First-principles data

Formula; Space group; System; Theory; Remark; top zone-centre optical mode [cm^-1]; lab value
Cu3Au-type Cu3Pd; -; -; DFT (PBEsol); without LO-TO splitting; 250; -
Ge3Hf3N8; Imm2; -; MACE-MPA-0+D3(BJ) (machine-learned potential); without LO-TO splitting; 777; -
3C-CSi; -; [001] axis strained uniaxially by -0.5%; vdW-DF-cx; without LO-TO splitting; 805; unstrained CSi (3C (zinc blende), F-43m): highest zone-centre phonon = 797.5 cm⁻¹ (292 K, FTIR reflectance)
Pb4S4SeSn; R3m; -; SevenNet-l3i5 (machine-learned potential); without LO-TO splitting; 237; -
wurtzite MgS; P63mc; -; DFT (PBE); without LO-TO splitting; 328; MgS (Fm-3m): highest zone-centre phonon = 240 cm⁻¹ (infrared spectroscopy)
La2YScO6; P3m1; -; MACE-MPA-0 (machine-learned potential); without LO-TO splitting; 628; -
Bi; P4/nmm; under an applied pressure of 1.5 GPa; DFT-LDA; "doubtful; without LO-TO splitting"; 64; Bi (rhombohedral, R-3m) at ambient pressure: highest zone-centre phonon = 90 cm⁻¹ (single crystal, 300 K, Raman scattering)
MgN2Sn; P3m1; -; r²SCAN+D3(BJ); without LO-TO splitting; 675; -
As2B3P; Imm2; (100) plane strained biaxially by +0.8%; rev-vdW-DF2; without LO-TO splitting; 744; -
SnSi5; Imm2; -2% biaxial strain in the (001) plane; PET-OMAD-S (machine-learned potential); without LO-TO splitting; 500; -
Zr5C2N3; R-3m; -; MACE-MPA-0 (machine-learned potential); without LO-TO splitting; 543; -
rocksalt BrTl; Fm-3m; [001] axis strained uniaxially by +1.2%; DFT (PBEsol); without LO-TO splitting; 60; unstrained BrTl (Pm-3m): zone-centre TO phonon = 43 cm⁻¹ (infrared reflectivity oscillator fit)
Pb3Se2SnTe2; Pm; -; rVV10; without LO-TO splitting; 125; -
CeIrAs; P63/mmc; -; DFT (PBEsol); without LO-TO splitting; 241; -
AlB2N3; P63mc; -0.5% biaxial strain in the (0001) plane; DFT-LDA; without LO-TO splitting; 1258; -
h-NSc; -; -; DFT (PBE); without LO-TO splitting; 497; NSc (Fm-3m): highest zone-centre phonon = 340.7 cm⁻¹ (film, spectroscopic ellipsometry)